Computed values

1. La₃LuO₆ (Cm, No. 8): HSE06 theoretical VBM–CBM gap 5.42 eV
2. Ca2RuO4 (Cmce), +1% biaxial strain in the (001) plane: r2SCAN lattice parameter along the a axis 12.64 Å, lattice parameter b 5.340 Å, c lattice constant 5.229 Å, mass per unit volume 4.615 g/cc, mean NN distance 2.082 Å, minimum first-shell coordination distance d_min of O 1.935 Å
3. wurtzite ZnSe (P63mc): Stillinger-Weber (force field) cell volume per atom 22.8 Å^3/atom [observed: volume 22.39 Å³/atom (diffraction)]
4. ZrNCl, sheet, +2.4% biaxial strain in its plane: CHGNet 0.3.0 (machine-learned potential) wavenumber of the lowest-lying optical phonon at the Brillouin zone centre (negative if imaginary) 24.08 cm-1